First-principles data

L21 Ni2ZnGe by r2SCAN => calculated E_gap 0.0 eV
Sr2Ir2Sn (C2/c, #15) by HSE06 => calculated E_gap 0.0 eV
CsCuZrS3 (Cmcm, #63) by r2SCAN => calculated E_gap 0.9 eV; vs expt.: band gap 1.42 eV (diffuse reflectance)
tantalum oxide dichloride (TaOCl2) (P6/mmm, #191), start: HSE06 by GW (G0W0@HSE06) => calculated E_gap 2.5 eV
silver tetraiodozincate (Ag2ZnI4) (I-42m, #121) by HSEsol => calculated E_gap 3.1 eV
GdPd4AgCd4 (P4/m, #83) by r2SCAN => calculated E_gap 0.0 eV
TlC6F (P3m1, #156) by HSE06 => calculated E_gap 0.2 eV
Pb2BeO3 (R32, #155) by r²SCAN+rVV10 => calculated E_gap 3.0 eV
YCo3Ni2 (P6/mmm, #191) by PBE => calculated E_gap 0.0 eV
Ra2FePdO6 (P2/c, #13) by r²SCAN+U => calculated E_gap 1.1 eV
Gd2ThO2N2 (R-3m, #166) by r2SCAN => calculated E_gap 2.6 eV
TlCaIBr2 (Pnma, #62) by HSE06 => calculated E_gap 4.4 eV